Computed values

Zr2PbBaO6 [I-42m]; SCAN; theoretical smallest direct gap 3.729 eV
PdK2H4 [I4/mmm]; DFT-PBEsol; volume 18.1 Å³ per atom
Ru3VZr2Si3 [Amm2], under biaxial strain of +2% in the (001) plane; BLYP; net magnetic moment 0.13 μB per atom
VTa3O10 [Pm], +1% uniaxial strain parallel to [100]; DFT-r2SCAN; longest distance from V to its first shell of neighbours 1.752 Å; mean transverse strain -0.202 %
ordered In0.5Ga0.5AlO3 [Cm], under biaxial strain of -1% in the (010) plane; PBE+D4; theoretical band gap 3.00 eV
SnPbBa2O6 [P4/mmm], under biaxial strain of -0.75% in the (001) plane; DFT-PBEsol; density of states within about 0.2 eV of the Fermi level 0.038 states/eV per atom; energy relative to the unstrained cell 1.676 meV/atom; mean in-plane stress, positive in tension -2.203 GPa
Fe2CoPd [P4/mmm], -4.5% biaxial strain in the (001) plane, other dimensions held; vdW-DF-cx; net magnetic moment 1.81 μB per atom
KCsTeCl6 [F-43m]; DFT-PBEsol; theoretical band gap 2.62 eV
TaBiBa2O6 [Pmm2]; HSE06@PBE; theoretical smallest direct gap 3.427 eV [expt.: TaBiBa2O6 (R-3): band gap = 3.2 eV (film, 40 nm, optical absorption)]
Ni [Fm-3m]; EAM (force field); shear modulus (Hill average) 83.92 GPa; Young's modulus (Hill average) 218.1 GPa; elastic constant C11 241.1 GPa; elastic constant C12 151.2 GPa; elastic constant C44 127.3 GPa; Poisson's ratio (Hill average) 0.299 [expt.: shear modulus = 76 GPa (fcc), Young's modulus = 210 GPa (298 K), C11 = 254 GPa (single crystal, mean of published measurements), C12 = 147.3 GPa (single crystal, 293 K, adiabatic), C44 = 118.5 GPa (single crystal, 298 K, demagnetised), Poisson's ratio = 0.3 (annealed)]
Ti4Mo3N7 [C2/m]; DFT-r2SCAN; formation energy -1.27 eV per atom
ordered W0.5Mo0.5Se1.5Te0.5 [P3m1], under biaxial strain of -3.6% in the (0001) plane; PBE+D3(BJ); energy relative to the unstrained cell 38.77 meV/atom; mean in-plane stress, positive in tension -8.731 GPa
SnTiPb2O6 [P4/mmm]; SevenNet-0 (machine-learned potential); bulk modulus 168 GPa
W4Nb3 [Cm], shear strain of +4.5% between the [010] and [001] directions; PET-OMat-S (machine-learned potential); energy relative to the unstrained cell 9.412 meV/atom; shear stress 4.004 GPa
AuMg3 [P63/mmc]; EAM (force field); volume 22.7 Å³ per atom [expt.: volume = 19.72 Å³/atom (diffraction)]
TaWTe4 [P-6m2]; LAK; density of states within about 0.2 eV of the Fermi level 0.456 states/eV per atom
dolomite-type Mg0.5Cd0.5CO3, shear strain of +5.4% between the [1-100] and [0001] directions; PBE+D3(BJ) (remark: doubtful); hole mass (harmonic mean over directions) 2.844 m_e
Si2CGe [Pm], under 1.5 GPa; DFT-PBEsol; lattice constant a 5.750 Å; lattice constant b 3.445 Å; lattice constant c 6.109 Å; density 3.865 g/cm³; mean distance to the nearest neighbour 2.044 Å; shortest distance from Si to its first shell of neighbours 1.911 Å
GeS (germanium monosulfide) [R3m]; SCAN; volume 20.4 Å³ per atom [expt.: GeS (Pnma): volume = 20.48 Å³/atom (diffraction)]
CuAu-ordered Al0.5Ga0.5As [P-4m2]; DFT-PBE; theoretical band gap 0.85 eV
MnRb2Se2 [Ibam], under biaxial strain of -1.2% in the (100) plane; DFT-PBE; largest spin moment on one atom 4.172 μB; energy relative to the unstrained cell 0.955 meV/atom; mean in-plane stress, positive in tension -0.395 GPa
MnTe (manganese(II) telluride) [P63/mmc], under 6 GPa; DFT (LDA); net magnetic moment 0.00 μB per atom
ScCl3 [R-3]; r2SCAN+rVV10; lowest optical phonon at the zone centre (negative if imaginary) 85.96 cm⁻¹
HgAg2O2 [I4/mmm], constrained to the K2HgO2 lattice; DFT-PBE; mean distance to the nearest neighbour 2.162 Å; mean distance from the Ag site to its 5 nearest neighbours 2.786 Å